Simulation summary

BaSnTi2O6 [I4mm] by DFT-PBE (remark: doubtful) → effective mass of electrons 1.06 m_e
zinc blende gallium bismide, (1 1 0) face, 9.0 Å thick by r2SCAN+rVV10 (remark: doubtful: it includes the strain energy of another functional's geometry) → surface energy σ 0.51 J/m²
PtBi2 [P31m], Sn substituting for Bi (site 2 of 3), 1 in 18 by DFT-PBEsol → substitutional energy -0.16 eV
rhombohedral zinc silicon nitride [#160], substitutional O on the N site (next to 3 Si and 1 Zn), 1 of 14 replaced by DFT-PBEsol → unit cell dimension a 3.086 Å, lattice constant c 15.44 Å, mean distance between the dopant and its 4 nearest neighbours 2.025 Å, ΔV_atom/V_atom 1.746 %
B27 iron monoboride by MACE-MPA-0 (machine-learned potential) → heat of formation -0.39 eV per atom [experimental value: formation enthalpy = -71.13 kJ/mol (298 K)]
aluminium arsenide, (1 1 0) face, 10.1 Å thick by hybrid DFT (HSE06) → E_vac − E_VBM 5.81 eV [experimental value: AlAs (F-43m): ionisation energy = 6 eV]
B2 ruthenium monosilicide, (1 1 0) face, 12.3 Å thick by DFT (LDA) → calculated bandgap 0.00 eV [experimental value: bulk RuSi (P213): band gap = 0.26 eV (electrical transport)]
monoclinic cobalt diantimonide by DFT-PBE → smallest interatomic separation 2.514 Å